When ordered Zr₀.₅Ti₀.₅O₂(010) surface (#7) (5.0-Å-thick slab) is calculated with DFT (PBEsol), the calculated E_gap is 3.29 eV. When bulk Zr0.5Ti0.5O2 (alloy, Pbcn) is measured, the band gap is 3.65 eV (diffuse reflectance at room temperature).